Calculated properties

HSEsol run on TiGe (Immm) finished: calculated band gap = 0.00 eV
HSE06 hybrid DFT run on MgZnO2 (P4/mmm) finished: calculated band gap = 3.45 eV [experimental value: MgZnO2 (alloy, P63mc): band gap 4.5 eV (film)]
HSE06 hybrid DFT run on LaInSi2 (P-3m1) finished: calculated band gap = 0.00 eV
HISS run on ZnCd4SSe4 (Imm2) finished: calculated band gap = 2.06 eV
LC-ωPBE run on LaCu2BiO2Se2 (P4mm) finished: calculated band gap = 5.45 eV
r²SCAN0 run on In3Ga3Sb4As2 (P3m1) finished: calculated band gap = 0.49 eV
HISS+SOC run on CdZn6Se7 (R3m) finished: calculated band gap = 2.29 eV
DFT-LDA run on MgTe (R-3m), +1% axial strain in the [11-20] direction finished: calculated band gap = 1.99 eV [experimental value: unstrained MgTe (phase not stated): band gap 3.49 eV]
mBEEF run on IrAgZn4Si2 (P-6m2) finished: calculated band gap = 0.00 eV
HSEsol run on MgCdZn4Te6 (P3m1) finished: calculated band gap = 1.76 eV
WC run on Cu2CdSiSe2Te2 (Fmm2), in the unit cell of Cu2ZnSiSe2Te2 finished: calculated band gap = 0.29 eV
DFT-LDA run on SrCa2Al (P4mm) finished: calculated band gap = 0.00 eV
DD-RSH-CAM run on GaAlN2 (Pmmn) finished: calculated band gap = 4.07 eV
r2SCAN meta-GGA run on PdMgSn (F-43m) finished: calculated band gap = 0.00 eV
PBEsol+D3 run on Mg5SeTe4 (I-4m2), -3% isotropic strain within the (001) plane finished: calculated band gap = 2.28 eV
HISS run on Pb5SSe4 (R3m) finished: calculated band gap = 1.54 eV
HSE06 hybrid DFT run on Ti3Pd5 (P4/mmm) finished: calculated band gap = 0.00 eV
r2SCAN meta-GGA run on VPtNi (P-6m2) finished: calculated band gap = 0.00 eV
GLLB-SC run on Al2PAs (P3m1), at 0.5 GPa finished: calculated band gap = 2.94 eV
HSE12s run on V2Zn5Pt (C222) (remark: doubtful: the cell isn't fully relaxed) finished: calculated band gap = 0.00 eV
DFT-LDA run on RbHgScF6 (P312), +1.2% axial strain in the [11-20] direction finished: calculated band gap = 3.34 eV
HSE06 hybrid DFT run on Ba4ZnBi5 (C2/m) finished: calculated band gap = 0.00 eV
evGW0@r²SCAN run on MgHgSe2 (P21/m) finished: calculated band gap = 1.60 eV
revM06 run on SnS2 (Pbca), in the unit cell of ZrS2 finished: calculated band gap = 2.22 eV [experimental value: unstrained SnS2 (CdI2 type, berndtite, P-3m1): band gap 2.2 eV]
evGW0@PBEsol run on GaAlS3 (Cc) finished: calculated band gap = 3.86 eV
evGW0@PBEsol run on Sc2InGaN4 (Cm) finished: calculated band gap = 2.47 eV
r2SCAN meta-GGA run on Mg4Te3Se (P-43m) finished: calculated band gap = 2.72 eV
HISS run on Ca2Al2Se5 (P-3m1) finished: calculated band gap = 2.18 eV
HISS+SOC run on Th2N2Se (P-3m1), -2% axial strain in the [1-100] direction finished: calculated band gap = 2.70 eV
HSE06 hybrid DFT run on Hg5Se4Te (R3m), in the unit cell of Cd5Se4Te finished: calculated band gap = 0.00 eV
r²SCAN-L run on Ni5Sn (Cmmm) finished: calculated band gap = 0.00 eV
B3LYP run on RbVI3 (P6_3/mmc), in the unit cell of CsVI3 finished: calculated band gap = 3.63 eV